First-principles data

[r²SCAN+U] MgCo3(P2O7)2 in #14: maximum spin moment within an atomic sphere = 2.61 Bohr magnetons, splitting between spin-up and spin-down bands averaged over the top 1 eV of filled states = 0.014 eV, average spin splitting within 1 eV above the conduction band minimum = 0.002 eV, energy change from the most favourable altermagnetic order to the most favourable competing order = 0.7 meV per magnetic atom
[r²SCAN+rVV10 shifted to the HSE06 gap] C12H19NNiSi in #2: RI (long-wavelength limit) = 1.77, ε_∞ = 3.13, refractive index at 589 nm = 1.82, static electronic birefringence = 0.220, Δn at 589 nm = 0.269, Abbe's number = 21
[DFT (r2SCAN)] Ta2MnPt9 in #123: net magnetization = 0.00 μB/atom
[DFT (r2SCAN)] Nd(SO4)(OH) in #14: volume per atom = 11.5 Å^3/atom; vs experiment: volume = 11.42 Å³/atom (293 K, diffraction)
[r²SCAN+U] KCaPuCl6 in #163: average Bader charge of K = 0.89 e, average Bader charge of Ca = 1.60 e, average Bader charge of Pu = 2.07 e, average Bader charge of Cl = -0.76 e
[DFT (r2SCAN)] SrCuSi in #194: maximum ρλ over the transport axes = 155 ×10⁻¹⁶ Ω m²
[DFT (r2SCAN)] Cu3Sc2(SeO3)6 in #14: effective electron mass at 3° to the ab-plane normal = 18 mₑ
[DFT (r2SCAN)] V3Mn2Al in P4mm: V 3d orbital occupancy per atom = 4.0, band center ε_3d − E_F of occupied V states = -1.59 eV, Mn 3d orbital occupancy per atom = 5.8, band center ε_3d − E_F of occupied Mn states = -2.36 eV, Al 3p orbital occupancy per atom = 2.6, band center ε_3p − E_F of occupied Al states = -3.29 eV